DFT results

[hybrid DFT (HSE06)] Ba4Pt (space group Pm-3m): bulk modulus B = 17 GPa
[DFT-PBEsol] monoclinic SnNiZr2 (space group No. 11): lowest optical phonon frequency at Γ (imaginary shown as negative) = 64.75 1/cm
[PBEsol+D3(BJ)] monoclinic Zn4AsPN6 (space group No. 8): theoretical bandgap = 2.23 eV
[PET-OMat-S (machine-learned potential)] tetragonal Zn2GeSiSb4 (space group No. 121): ΔEf = 0.04 eV per atom
[r²SCAN+D3(BJ)] trigonal Pt2TiS3Se3 (space group No. 156), -4.5% biaxial strain parallel to (0001): lowest optical phonon frequency at Γ (imaginary shown as negative) = 16.23 1/cm
[DFT (r2SCAN)] trigonal Cu3Mg3S4Te2 (space group No. 156), at 4 gigapascals: a-axis lattice constant = 3.818 angstrom, c-axis lattice parameter = 20.10 angstrom, D_calc = 4.235 g/cc, mean nearest-neighbor separation = 2.347 angstrom, shortest bond length from S to its first coordination sphere = 2.238 angstrom, maximum distance from S to its first-shell neighbors = 2.349 angstrom
[PET-OMat-S (machine-learned potential)] cubic CuV3N (space group No. 221): ΔEf = -0.49 eV per atom
[hybrid DFT (HSE06)] tetragonal ordered Zr0.2Ti0.8C (space group No. 87) (remark: doubtful: it includes the strain energy of another functional's geometry): ΔEf = -0.96 eV per atom
[hybrid DFT (HSE06)] tetragonal Pd4Se (space group No. 114), ε_[001] = +3.6%, uniaxial: volume per atom = 15.8 Å³ per atom
[vdW-DF-cx] rock-salt PbSe (space group Fm-3m), -1% biaxial strain in the (110) plane: volume per atom = 29.0 Å³ per atom; vs measured: unstrained PbSe (Fm-3m): volume 28.45 Å³/atom (120 K, diffraction)
[WC] orthorhombic GaNa2I3 (space group No. 71): volume per atom = 33.2 Å³ per atom
[GFN1-xTB (tight binding)] In5P3As2 (space group Cm), at 2 GPa: volume per atom = 26.3 Å³ per atom